Computed values

[r²SCAN] TaMo3N4 (R-3m, No. 166), under an applied pressure of 6 GPa: volume per atom = 10 Å³ per atom
[PBEsol] TiVO4 (Cmmm, No. 65): volume per atom = 10 Å³ per atom
[PET-MAD-S 1.6+D3(BJ) (machine-learned potential)] Mg2Cd2HgS5 (R3m, No. 160), uniaxially strained by -2.25% along [0001]: volume per atom = 24 Å³ per atom
[MACE-MPA-0 (machine-learned potential)] GeSc2Se2Te2 (I-4m2), at 3 GPa: volume per atom = 25 Å³ per atom
[PET-MAD-S 1.6 (machine-learned potential)] SrHgTe2 (R-3m, No. 166): volume per atom = 33 Å³ per atom
[Tersoff (force field)] GeSi4 (Cm, No. 8), (100) in-plane biaxial strain of -0.5%: volume per atom = 20 Å³ per atom
[PBEsol] Al (Im-3m): volume per atom = 17 Å³ per atom; vs lab value: Al (Fm-3m): volume 16.60 Å³/atom (diffraction)
[PBE] LiInO2 (lithium indium oxide) (I4_1/amd, No. 141): volume per atom = 11 Å³ per atom
[PET-OMAD-S (machine-learned potential)] RbBSe3 (P21/c), +0.8% biaxial strain in the (100) plane: volume per atom = 27 Å³ per atom; vs lab value: unstrained RbBSe3 (P21/c): volume 26.77 Å³/atom (diffraction)
[PBEsol] Hf2TaNi2Si3 (Cm, No. 8), (001) in-plane biaxial strain of -2.4%: volume per atom = 14 Å³ per atom
[PET-OMat-S (machine-learned potential)] Zr2TaNbN4 (P-6m2, No. 187), (11-20) in-plane biaxial strain of +0.75%: volume per atom = 12 Å³ per atom
[r²SCAN] MgCd2ZnSe4 (R3m, No. 160): volume per atom = 27 Å³ per atom
[PET-OMat-S+D3(BJ) (machine-learned potential)] W2MoS3Se3 (Cm, No. 8), (001) in-plane biaxial strain of -1.6%: volume per atom = 18 Å³ per atom
[r²SCAN] Hf2Zr3CN4 (R-3m), +1% biaxial strain in the (0001) plane: volume per atom = 12 Å³ per atom
[PBE] Hf3Zr3N4 (C2/m, No. 12), uniaxially strained by +1.5% along [001]: volume per atom = 14 Å³ per atom
[rigid-ion Morse (force field)] SrO (strontium oxide) (P6_3/mmc, No. 194), initial symmetry P63/mmc: volume per atom = 21 Å³ per atom; vs lab value: SrO (Fm-3m): volume 17.18 Å³/atom (diffraction)
[vdW-DF-C09] Ba3Al2Pb2 (Immm, No. 71): volume per atom = 35 Å³ per atom
[PET-OMat-S (machine-learned potential)] Zn2ZrTiO6 (C2/m, No. 12), (001) in-plane biaxial strain of +2%: volume per atom = 13 Å³ per atom
[PET-OMAD-S (machine-learned potential)] Ti2Nb2CN3 (Pmmm, No. 47), uniaxially strained by +0.5% along [010]: volume per atom = 10 Å³ per atom
[PBE] TbTe (terbium monotelluride) (I4/mmm, No. 139) (remark: not the ground state): volume per atom = 31 Å³ per atom; vs lab value: TbTe (Fm-3m): volume 28.51 Å³/atom (diffraction)
[PBE] ScZr3Si4 (Imm2, No. 44), (001) in-plane biaxial strain of +3%: volume per atom = 19 Å³ per atom
[revPBE] Ba2SrTi3O9 (P4mm), -1.6% biaxial strain in the (001) plane: volume per atom = 13 Å³ per atom
[GFN1-xTB (tight binding)] Ge5C3 (P-43m, No. 215): volume per atom = 15 Å³ per atom
[r²SCAN] CaMg2Bi2 (P-3m1, No. 164): volume per atom = 30 Å³ per atom; vs lab value: volume 29.57 Å³/atom (173 K, diffraction)